Calculated properties

K6TaNbSe16 (space group C2) | HSE06@PBE | calculated electronic band gap 1.6 eV
LiHgP (space group F-43m), +3% biaxial strain in the (111) plane | PBE+D3(BJ) | wavenumber of the lowest-lying optical phonon at the Brillouin zone centre (negative if imaginary) 141.2 1/cm
Nb2WTiO8 (space group Pm) | PBE | cell volume per atom 12 A^3/atom
Mo4Se5S3 (space group Cm), +1% uniaxial strain along [010], other dimensions held | LAK (remark: doubtful) | CBM effective mass 0.93 m_e
Na3SI (space group Pm-3m), started as R32 | r2SCAN+D3(BJ) | cell volume per atom 28 A^3/atom
KLiTe2 (space group P63/mmc), at 0.5 GPa | PBE+D4 | calculated electronic band gap 0.0 eV
PbSnSTe (space group R3m), at 0.5 GPa | PBE | cell volume per atom 30 A^3/atom
Mn2PtNi9 (space group P4/mmm) | PBE | density of states N(E) averaged over approximately EF ± 0.4 eV 1.195 states/eV per atom | spin polarization ratio near the Fermi energy -28.35 % | largest local spin magnetic moment μ_spin 3.369 μ_B
defect chalcopyrite ZnGa2S4, +1% biaxial strain in the (001) plane | HSE06@PBE | calculated electronic band gap 3.4 eV
Tl2InGaSe4 (space group I-42m), +4.5% uniaxial strain along [001] | PBE (remark: without LO-TO splitting) | highest Γ-point phonon frequency 228 1/cm
Mg2Be2TeSe3 (space group R3m) | PBE | E_f -0.7 eV atom⁻¹
Zn4GeSiO8 (space group I-4) | PBEsol (remark: without LO-TO splitting) | highest Γ-point phonon frequency 882 1/cm
PdNi (space group R-3m) | PET-OMat-S (machine-learned potential) | cell volume per atom 13 A^3/atom
TiVSi4 (space group Amm2), -1.2% biaxial strain in the (010) plane | PET-OMat-S (machine-learned potential) | E_strained − E_unstrained 2.798 meV per atom | direction-averaged in-plane stress σip (positive for tension) -2.756 GPa
La4Y2O9 (space group C2/m), -0.75% biaxial strain in the (100) plane | r²SCAN | calculated electronic band gap 4.2 eV
ZrPtGe2 (space group Pmn21) | PBEsol | density of states N(E) averaged over approximately EF ± 0.2 eV 0.393 states/eV per atom
WMo3O12 (space group Pm), +1.5% uniaxial strain along [100] | rVV10 | maximum first-shell Mo–neighbour separation r_max 2.226 Å | mean transverse strain ε_trans -0.457 %
RbNiCl3 (space group P63/mmc), -1% biaxial strain in the (0001) plane | PET-OMat-S (machine-learned potential) | cell volume per atom 25 A^3/atom; vs lab value: unstrained RbNiCl3 (P63/mmc): volume = 24.74 Å³/atom (diffraction)
Cs2Pb2F3I3 (space group Pmm2) | PET-MAD-S 1.6 (machine-learned potential) | E_f -1.9 eV atom⁻¹
MoReS2Se2 (space group P-6m2) | PBE+D3(BJ) | DOS(EF) 0.385 states/eV per atom | spin polarization ratio near the Fermi energy -6.47 % | largest local spin magnetic moment μ_spin 0.297 μ_B
bcc Fe, -2.4% uniaxial strain along [001] | PBE | net magnetization 2.1 μB/atom; vs lab value: unstrained Fe (bcc, Im-3m): saturation moment per atom = 2.2 μB (0 K)
ScGe2SbTe5 (space group P3m1), +1% biaxial strain in the (0001) plane | rev-vdW-DF2 | cell volume per atom 29 A^3/atom
C54-TiSi2, -1.2% uniaxial strain along [010] | PBE | cell volume per atom 14 A^3/atom; vs lab value: unstrained TiSi2 (Fddd): volume = 14.14 Å³/atom (diffraction)
CsGdGeS4 (space group P212121) | PBE+U | a 6.588 Å | unit-cell edge length b 6.851 Å | c-axis lattice parameter 18.11 Å